First-principles data

According to PBE, LiCuInS3 (lithium copper indium sulfide) [Imm2, no. 44] has a unit-cell parameter a of 3.601 Å, a lattice parameter b of 4.506 Å, a lattice parameter c of 14.24 Å, a density ρ of 4.045 g/cm3, a ⟨d_NN⟩ of 2.392 Å and a distance from copper to the closest atom in its first coordination shell of 2.267 Å.
At the PBE level, CaTiCd4Sb4 (calcium titanium cadmium antimonide) [P2/m, no. 10] (ε_[010] = +2.4%, uniaxial) shows a net magnetic moment μ of 0.2 μ_B/atom.
At the PBEsol level, FeMoSi2 (iron molybdenum silicide) [P2_1, no. 4] shows a distance from iron to the closest atom in its first coordination shell of 2.260 Å and a longest Fe bond length in the first coordination shell of 2.906 Å.
According to PBEsol, TaNbCN [P31m, no. 157] has a heat of formation of -0.8 eV atom⁻¹.
At the LDA level, cubic sodium tantalate [Pm-3m, no. 221] ([110], [001] shear strain component = +3%) shows an E_strained − E_unstrained of 2.672 meV per atom and a shear stress of 2.355 GPa.
At the MS2 level, LaSe [Fm-3m] (on the lattice of LaTe) shows a N(E) within ~0.2 eV of E_F of 0.732 states/eV per atom and an average band velocity magnitude at E_F of 5.897 10⁵ m/s.
According to PBEsol, CsCu2Br3 [Cmcm] (-1% uniaxial strain along [010]) has a mean atomic volume of 28 Å^3/atom. As measured, unstrained CsCu2Br3 (Cmcm) has a volume of 29.52 Å³/atom (diffraction).
According to SevenNet-l3i5 (machine-learned potential), Mg3Zn3W2N8 [Pm] (+3% biaxial strain in the (001) plane) has a mean atomic volume of 13 Å^3/atom.
According to LDA, Ca2HgSb (calcium mercury antimonide) [Fm-3m, no. 225] (+1% (111) biaxial strain) has a mean atomic volume of 26 Å^3/atom.
According to r²SCAN, Nb8As3P5 [Cm, no. 8] (+3% (001) biaxial strain) has an E_strained − E_unstrained of 27.01 meV per atom and a mean in-plane normal stress in the tension-positive convention of 8.546 GPa.
According to PET-OMat-S (machine-learned potential), intermetallic LiCaGa [P-6m2, no. 187] has a mean atomic volume of 24 Å^3/atom.
According to SevenNet-0 (machine-learned potential), AuInSe2 (gold indium selenide) [P3m1, no. 156] has a heat of formation of -0.3 eV atom⁻¹.
At the PBE+D3(BJ) level, MoWP2I2 [P-6m2] shows a density ρ of 8.272 g/cm3, a ⟨d_NN⟩ of 2.616 Å, a unit-cell parameter a of 3.361 Å, a lattice parameter c of 12.22 Å and a ⟨d_NN⟩ (I site, 3-fold coordination) of 2.791 Å.
According to GW (G0W0 from PBE), Li2NbVF6 (lithium niobium vanadium fluoride) [R3, no. 146] (remark: doubtful: the step to a band edge, which was taken from another method's bands, may not hold here) has a theoretical band gap E_g of 0.8 eV.
At the PBE level, Cs2NaLaF6 [Fm-3m] shows an effective mass of electrons of 0.48 m_0.
According to PBEsol, titanium nitride (ε_[110] = -1%, uniaxial) has a density ρ of 5.557 g/cm3, a ⟨d_NN⟩ of 2.095 Å, a distance from nitrogen to the closest atom in its first coordination shell of 2.095 Å, a longest N bond length in the first coordination shell of 2.106 Å and an average lateral strain of 0.248 %. As measured, unstrained TiN (cubic (fcc), Fm-3m) has a density of 5.4 g/cm³.